Calculations on LiCaPb₂ in F4̄3m, #216 with GGA-PBEsol yield a volume per atom of 28 Å³ per atom.

With PET-OMAD-S (machine-learned potential), we obtain for cubic perovskite STO (biaxially strained by +1.6% in the (110) plane) a volume per atom of 12 Å³ per atom. Measurements on unstrained SrTiO3 (Pm-3m) find a volume of 11.91 Å³/atom (diffraction).

With Tersoff (force field), we obtain for Ge₃Si₅ in Cm, #8 (biaxially strained by +3% in the (100) plane) a volume per atom of 23 Å³ per atom.

With MACE-MPA-0 (machine-learned potential), we obtain for Nb₃WNi₄Si₄ in Pm, #6 a volume per atom of 13 Å³ per atom.

Calculations on Cs₂AlGaS₄ in C2, #5 (biaxially strained by +2.4% in the (001) plane) with MS2 yield a volume per atom of 33 Å³ per atom.

Calculations on BiSbSe₃ in R3m, #160 with r²SCAN+D4 yield a volume per atom of 28 Å³ per atom.

Calculations on Ni3In in Pm-3m with MACE-MPA-0 (machine-learned potential) yield a volume per atom of 13 Å³ per atom.

With SevenNet-l3i5 (machine-learned potential), we obtain for cobalt aluminide (CoAl) in P2₁3, #198 a volume per atom of 12 Å³ per atom.

With GGA-PBE, we obtain for titanium monosilicide (TiSi) in Cmmm, #65 (biaxially strained by +3% in the (100) plane) a volume per atom of 15 Å³ per atom.

Calculations on SiGeO4 in Cmmm (+1.5% uniaxial strain along [001]) with rigid-ion Morse (force field) yield a volume per atom of 9 Å³ per atom.

Calculations on TiW2NbC4 in Pmm2 with GGA-PBE yield a volume per atom of 11 Å³ per atom.

Calculations on AgBiSeTe in R3m, #160 with GGA-PBEsol yield a volume per atom of 32 Å³ per atom.

Calculations on CaCdZn in Ima2, #46 with PET-OMAD-S (machine-learned potential) yield a volume per atom of 23 Å³ per atom.

Calculations on InGa₂PBi₂ in I4̄m2, #119 (+2% uniaxial deformation along [100]) with GGA-PBEsol yield a volume per atom of 29 Å³ per atom.

Calculations on hexagonal cesium magnesium trichloride in P6₃/mmc, #194 (biaxially strained by -4.5% in the (0001) plane) with GGA-PBE yield a volume per atom of 28 Å³ per atom.

Calculations on SnSi₃C₄ in Cm, #8 with GFN1-xTB (tight binding) yield a volume per atom of 12 Å³ per atom.